{"compound": "triclinic ZnAs2F12", "space_group": "P-1", "method": "rVV10", "remark": "without LO-TO splitting", "highest zone-center phonon [cm⁻¹]": 703}
{"compound": "AuCuIn2Sn4", "space_group": "P3m1", "system": "neutral In-on-Cu antisite, 32-atom cell, from the pure elements", "method": "HSE06", "remark": "doubtful: it includes the strain energy of another functional's geometry", "formation energy [eV]": 0.52}
{"compound": "tetragonal Bi2O2Se", "space_group": "I4/mmm", "method": "PBEsol", "calculated band gap [eV]": 0.44}
{"compound": "monoclinic In2AlPSbAs", "space_group": "Pm", "method": "TPSSh", "median energy of the optical transitions [eV]": 4.286}
{"compound": "tetragonal K2PtH4(100) surface", "space_group": "P42/mnm", "system": "5.6-Å-thick slab", "method": "r2SCAN", "calculated band gap [eV]": 3.62}
{"compound": "monoclinic AuO", "space_group": "C2/c", "system": "neutral gold vacancy defect (next to 4 O), periodic cell with 32 atoms", "method": "vdW-DF2", "density of states within about 0.4 eV of the Fermi level [states/eV per atom]": 0.319}
{"compound": "monoclinic K4ThO4(010) surface", "space_group": "C2/m", "system": "3.7-Å-thick slab", "method": "HSE06", "mean distance to the nearest neighbour [Å]": 2.339, "distance between the film's outermost nuclei [Å]": 2.064, "shortest distance between two atoms [Å]": 2.124}
{"compound": "GeSi5", "space_group": "P21/m", "system": "(010) surface, 7.7 Å film, hydrogen-capped", "method": "PBEsol", "ionization energy [eV]": 4.67}
{"compound": "CdSe", "space_group": "Fm-3m", "system": "Sn substituting for Se, 1 in 16", "method": "r2SCAN", "remark": "doubtful: the average over energy may be far from the value at the Fermi level itself, and can even change the other way", "density of states within about 0.4 eV of the Fermi level [states/eV per atom]": 0.268}
{"compound": "NbTi5Si6", "space_group": "Immm", "system": "neutral C interstitial, 24-atom cell, from the pure elements", "method": "SOGGA", "remark": "doubtful: it includes the strain energy of another functional's geometry", "formation energy [eV]": 1.67}
{"compound": "Tl4PbTe3", "space_group": "I4/mcm", "system": "Sb substituting for Te (10-fold site), 16.7% Sb", "method": "r²SCANh", "calculated widest gap near the Fermi level [eV]": 0.519, "calculated gap between filled and empty levels [eV]": 0.000, "measured": "undoped Tl4PbTe3 (tetragonal, I4/mcm): band gap = 0.19 eV (single crystal, ellipsometry / UV-vis diffuse reflectance)"}
{"compound": "rhombohedral BaCa2Mg2In2(11-20) surface", "space_group": "R-3m", "system": "5.1-Å-thick slab", "method": "HSE06", "calculated band gap [eV]": 0.00}
{"compound": "monoclinic TiTa2Se4(110) surface", "space_group": "C2/m", "system": "13.1-Å-thick slab", "method": "HISS", "largest spin moment on one atom [μB]": 1.543}
{"compound": "tetragonal Mg2Pd5PtB", "space_group": "I4mm", "method": "sX-LDA", "calculated band gap [eV]": 0.00}
{"compound": "trigonal Sn3S4Se2", "space_group": "P3m1", "system": "antimony at the selenium position (site 1 of 2), doped with 12.5% antimony", "method": "r²SCAN+D3(BJ)-ATM", "remark": "doubtful: the moment doesn't fit the electron count, so bands are partly filled on this k-mesh", "net spin moment of the cell [μB]": 0.778, "largest spin moment on one atom [μB]": 0.223}
{"compound": "monoclinic Sc2CuGe2(010) surface", "space_group": "C2/m", "system": "8.1-Å-thick slab", "method": "vdW-DF3-opt1", "remark": "doubtful: it includes the strain energy of another functional's geometry", "surface energy [J/m²]": 1.80}